{"compound": "Y3Rh2", "space_group": "R-3, rhombohedral", "system": "N_i×, 30 atoms per supercell, pure elements as reference", "method": "SevenNet-l3i5 (machine-learned potential)", "defect formation energy [eV]": -2.81}
{"compound": "Co5Ni(10-10) surface", "space_group": "P-62m, hexagonal", "system": "14.8 Å thick", "method": "PET-OMat-S (machine-learned potential)", "γ_surf [J m-2]": 2.61}
{"compound": "MgZrNi2", "space_group": "Fm-3m", "system": "(110) surface, 4.4 Å film", "method": "HSE06", "computed Eg [eV]": 0.00}
{"compound": "YVO4", "space_group": "I41/amd, tetragonal", "system": "Ni_V, 1/8 substitution", "method": "BEEF-vdW", "remark": "doubtful: it includes the strain energy of another functional's geometry", "energy of substitution [eV]": 9.23}
{"compound": "TiSn2", "space_group": "Fddd, orthorhombic", "system": "V_Sn× (4-fold site), titanium-rich, 36 atoms/cell", "method": "HSE06", "remark": "doubtful: it includes the strain energy of another functional's geometry", "defect formation energy [eV]": 1.81}
{"compound": "Ba2ThCu2S5(010) surface", "space_group": "C2/m, monoclinic", "system": "8.1 Å thick", "method": "r2SCAN", "computed Eg [eV]": 1.31, "lab value": "bulk Ba2ThCu2S5 (C2/m): band gap = 1.86 eV (single crystal, single-crystal optical measurement)"}
{"compound": "Ga4NP3", "space_group": "R3m, rhombohedral", "system": "Si_P (site 2 of 3), 1/12 substitution", "method": "r2SCAN", "remark": "doubtful: the moment doesn't fit the electron count, so bands are partly filled on this k-mesh", "total spin magnetic moment of the cell [μB]": 0.631, "largest on-site spin moment [μB]": 0.104}
{"compound": "SrNiGa3", "space_group": "I4mm", "system": "(100) surface, 4.3 Å film", "method": "HSE12s", "computed Eg [eV]": 0.00}